Within r2SCAN, against HSE06's band edges, As on Se's site in CdBe2Se3 in Fdd2 is found to have a distance of the deepest charge transition level from the closer band edge of 0.98 eV and a dopant acceptor ionization energy E_A − E_V of 0.98 eV.

In31IrTe16Se32 in Cm was studied in r2SCAN+rVV10, where its K_0 equals 19 GPa.

ordered InTe0.5S2.5 in P1, No. 1 was studied in r2SCAN+rVV10, where its calculated energy band gap equals 2.00 eV.

Within r2SCAN, Al1 Mo1 Zr1 in Amm2, No. 38 is found to have a formation energy from the elements of -0.37 eV atom⁻¹.

Within PBEsol, Al2 La1 Pt2 in P4/nmm, No. 129 is found to have a total magnetic moment per atom of 0.00 μB per atom.

Within RPBE, the (0001) surface of Zr2Fe3Al in P63/mmc is found to have a RPBE ΔE_ads(*H) of -0.645 eV.

Within r2SCAN, a (041) slab of Co2 Hf3 Si3 in Cmcm, No. 63 is found to have a surface energy per unit area of 2.22 J/m2.

La3BeAlS7 in P63 was studied in r2SCAN, where its K_0 equals 56 GPa.

Within r2SCAN, Rh4 Sb3 Sn1 Ti4 in P-43m, No. 215 is found to have a total magnetic moment per atom of 0.00 μB per atom.

C1 Cd1 N2 in R-3m, No. 166 was studied in G0W0@r2SCAN, where its calculated G0W0 band gap equals 4.22 eV.

Li6Zr2O7 in C2/c was studied in r2SCAN, where its calculated energy band gap equals 4.61 eV.

Within an estimate of Ce³⁺'s light (PBEsol ΔSCF and a learned potential's force constants, scaled to measurement), C2 Gd1 K1 O6 in P3m1, No. 156 (remark: in a strongly distorted host) is found to have an estimated E_em (Ce³⁺, 5d→4f) of 3.43 eV.

The (110) surface of Ta2ZnGa2Al3 in P-4m2 was studied in r2SCAN, where its surface energy per unit area equals 1.81 J/m2.

Within r2SCAN+U, scaled to measurement, Al1 Cu1 S4 Zn2 in I-42m, No. 121 is found to have a Mn²⁺ emission energy (r2SCAN+U) of 2.10 eV.

Within r2SCAN, Cu2 S4 Ti1 in Imma, No. 74 is found to have a lowest energy change on exchanging the positions of two dissimilar atoms of 0.79 eV.

Within r2SCAN+rVV10, a (312) slab of Be4 Cd1 Te5 in I-4, No. 82 is found to have a VBM depth below vacuum (semi-local functional) of 5.41 eV and an E_vac − E_CBM (semilocal DFT) of 3.04 eV.

Co4 Ga1 Si3 Sr2 in P4mm, No. 99 was studied in r2SCAN, where its average volume per atom equals 16.9 A^3/atom.

Within r2SCAN, Si2 Y3 in P4/mbm, No. 127 is found to have a formation energy from the elements of -0.78 eV atom⁻¹.

Within r2SCAN, ZrNbN in P4/nmm is found to have a calculated energy band gap of 0.00 eV.

Ge1 Ho3 Si4 in P-62c, No. 190 was studied in r2SCAN, where its formation energy from the elements equals -0.71 eV atom⁻¹.

Ge1 Na2 O6 Te1 in R3, No. 146 was studied in r2SCAN, where its self-trapping energy E_ST of a hole equals 1.016 eV and its hole polaron level depth (ε_pol − E_VBM) equals 2.75 eV.

Cr8 F48 Mg3 Sr1 in P-1, No. 2 was studied in r2SCAN+U+rVV10, where its density equals 3.33 g/cc and its energy relative to competing phases equals 13 meV atom⁻¹.

Al5 Cu3 Y2 in Ibam, No. 72 was studied in r2SCAN, where its G-modulus equals 54 GPa and its modulus of elasticity in tension equals 136 GPa.

Cs12PbHg11Sb12Se36 in Cm was studied in HSE06, where its total magnetic moment per atom equals 0.00 μB per atom.

Within r2SCAN+rVV10, Ag1 F12 Sb2 in P-1, No. 2 is found to have a K_0 of 24 GPa.

Within r2SCAN, a neutral copper-site vacancy (v(Cu)) in sulvanite-type Cu3VTe4 in P-43m, No. 215 is found to have a change in net magnetic moment per vacancy of 0.00 μB.

Cs2 S3 Si1 in C2/m, No. 12 was studied in r2SCAN, where its K_0 equals 16 GPa.

Within r2SCAN, a (110) slab of Si5 V6 in Ibam, No. 72 is found to have an electron work function of 4.89 eV.

Within r2SCAN, a (10-14) slab of Al1 O3 V1 in R3c, No. 161 (remark: may be polar) is found to have a surface energy per unit area of 1.69 J/m2.

A (105) slab of Ca1 Ir2 Zr2 in I4/mmm, No. 139 was studied in r2SCAN, where its surface energy per unit area equals 1.49 J/m2.

Within r2SCAN, Be1 Cu2 Ge1 Se4 in I-4, No. 82 is found to have a formation energy from the elements of -0.46 eV atom⁻¹.

Within PBEsol, Sc31CrAg32 in Im-3m is found to have a density of 6.60 g/cc, an energy relative to competing phases of 26 meV atom⁻¹ and a density of states at the Fermi level of 0.76 per eV per atom.